Computed values

- sodium triborate in P21: a learned potential, Reuss's bound at 300 K, on a structure that the potential relaxed and DFT didn't Reuss bulk modulus at 300 K from a machine-learning interatomic potential 58.2 GPa
- KMoCl4 in P-1: r2SCAN+rVV10 enthalpy of formation -1.62 eV atom⁻¹
- trevorite (NFO): r2SCAN+U crystallographic density Dx 5.17 g/cm3; vs measured: density = 5.38 g/cm³ (spinel, X-ray density)
- TiCr2 in I4/mmm: DFT-r2SCAN V/N 14.2 Å3/atom; vs measured: TiCr2 (P63/mmc): volume = 14.05 Å³/atom (diffraction)
- BeCr2S4 in Pnma: a learned potential, on a structure that the potential relaxed and DFT didn't volume after relaxation with a machine-learning interatomic potential instead of DFT 16.20 Å3/atom, E_f (MLIP energy and geometry, not DFT-relaxed) -1.004 eV atom⁻¹, MLIP energy above competing phases (MLIP-relaxed structure, no DFT relaxation) 15 meV atom⁻¹
- Re3Pt in P63/mmc: DFT-PBE G 207.9 GPa, modulus of elasticity in tension 515 GPa
- ZnMn2F6 in Immm: r2SCAN+rVV10 total magnetic moment per atom 0.00 μB/atom
- BaTaSe3 in P63/mmc: DFT-PBE crystallographic density Dx 6.88 g/cm3, energy above the convex hull of competing phases 23 meV atom⁻¹, atomisation energy per atom 4.88 eV atom⁻¹, density of states at the Fermi level 0.315 per eV per atom
- Ag2PdCl6 in P-31m: DD-r2SCANH with spin-orbit coupling smallest vertical gap relative to the band gap Eg, both from DD-r2SCANH 0.29 eV
- Li7Mn2Fe7O16 in P1: DFT-r2SCAN crystallographic density Dx 3.75 g/cm3, energy above the convex hull of competing phases 15 meV atom⁻¹, atomisation energy per atom 4.91 eV atom⁻¹
- TlU2Se6 in Immm: DFT-r2SCAN enthalpy of formation -1.19 eV atom⁻¹
- V2AlB6 in R-3m: DFT-PBE total magnetic moment per atom 0.00 μB/atom
- strontium nitride iodide in R-3m: DFT-HSE06 computed smallest direct gap 2.88 eV
- MgCd in Pmmn, no spin: DFT-r2SCAN crystallographic density Dx 5.32 g/cm3, atomisation energy per atom 1.45 eV atom⁻¹, density of states at the Fermi level 0.29 per eV per atom
- spinel cadmium indium selenide in Fd-3m: DFT-HSE06 enthalpy of formation -0.67 eV atom⁻¹
- PdMoF6 in R-3: r2SCAN+U largest local moment 1.40 μB, magnetization 0.00 T